Computed values

CoAgAl2 [P4/mmm], no spin | LDA | density of states within about 0.4 eV of the Fermi energy: 0.475 states/eV per atom | ΔE vs. the FM-initialized calculation: 4.31 meV per Co atom
Ti4WC5 [R-3m], +0.8% biaxial strain in the (0001) plane | GFN1-xTB (tight binding) | V/N: 10 A^3/atom
alpha-B, -0.75% uniaxial strain along [1-100] | r2SCAN | calculated direct gap E_g,dir: 1.978 eV; vs measured: B (amorphous): smallest direct gap 1.38 eV (film, from spectral dependence of imaginary permittivity, optical constants)
AlBSb2, atomically thin sheet | revPBE+D3(BJ) | IP: 4.6 eV
marcasite-type OsP2, -2% uniaxial strain along [100] | HSE06 | calculated bandgap: 1.5 eV; vs measured: unstrained OsP2 (Pnnm): optical gap 1.2 eV (ceramic, 298 K, approximate, sintered sample, diffuse reflectance)
BP, atomically thin sheet | MACE-MPA-0+D3(BJ) (machine-learned potential) | frequency of the lowest Γ-point optical mode (negative values denote imaginary frequencies): 303.7 cm-1
Lu2Sc2Si3 [P-6m2] | PBEsol | density of states within about 0.2 eV of the Fermi energy: 0.753 states/eV per atom
RuRhAl2 [P4/mmm], +1% uniaxial strain along [110] | PW91 | density of states within about 0.2 eV of the Fermi energy: 0.441 states/eV per atom | average Fermi velocity: 5.089 10⁵ m/s
ZrWC2 [P-6m2], +2% biaxial strain in the (0001) plane | PET-OMat-S (machine-learned potential) (remark: without LO-TO splitting) | highest optical phonon frequency at Γ: 652 cm-1
GeO2 [C2/c] | HSE06@PBE | calculated bandgap: 5.2 eV; vs measured: GeO2 (rutile, P42/mnm): band gap 4.68 eV (10 K, optical absorption)
Mg2ZrSiO6 [R3] | PBE | frequency of the lowest Γ-point optical mode (negative values denote imaginary frequencies): 201.3 cm-1
Ge3HfSn2S9 [Cmmm] | PET-OMat-S (machine-learned potential) | V/N: 26 A^3/atom